Computed values

orthorhombic NbZrMo2Si8 (Amm2, No. 38); r2SCAN+SOC (remark: doubtful: it includes the strain energy of another functional's geometry); ΔH_f: -0.3 eV atom⁻¹
fluorite-type AuGa2; r2SCAN+D3(BJ) (remark: without LO-TO splitting); highest phonon wavenumber at q = 0 (without LO–TO splitting): 158 1/cm
orthorhombic Zn4SSe2Te (Amm2, No. 38); LDA; B_0: 69 GPa
Bi5SbSeTe8, freestanding sheet, biaxial in-plane strain ε = -2%; MS2; CBM depth below vacuum: 4.2 eV
fluorite CdF2 (Fm-3m, No. 225); HSE06@PBE; calculated smallest direct gap: 5.732 eV [measured: smallest direct gap = 8.4 eV]
brookite TiO2, uniaxial strain ε = -2% along [001]; PBE; length of lattice vector a: 5.205 Å; unit cell dimension b: 9.334 Å; cell parameter along the c axis: 5.396 Å; calculated density: 4.047 g/cm³; average nearest-neighbor distance ⟨d_NN⟩: 1.890 Å; min. O–1NN distance: 1.867 Å [measured: TiO2 (oP24, Pbca): a = 9.19 Å (on the paper's own axes); unstrained TiO2 (brookite, Pbca): density = 4170 kg/m³]
rhombohedral Sc2AlN3 (R3, No. 146); PET-OMat-S+D3(BJ) (machine-learned potential); V/N: 12 Å3/atom
trigonal GaAlNP (P3m1, No. 156); LDA; V/N: 15 Å3/atom
hexagonal HfZr (P-6m2, No. 187); MACE-MPA-0 (machine-learned potential); V/N: 23 Å3/atom
rhombohedral Al2PAs (R3m, No. 160); PBE; CBM effective mass: 0.32 m₀
tetragonal Ba2BiTaO6 (P4/mmm, No. 123), under 8 GPa; LDA; V/N: 15 Å3/atom
monoclinic GaAl7P8 (Pm, No. 6), uniaxial strain ε = +1% along [010]; LDA; orientationally averaged effective hole mass (harmonic average): 0.406 m₀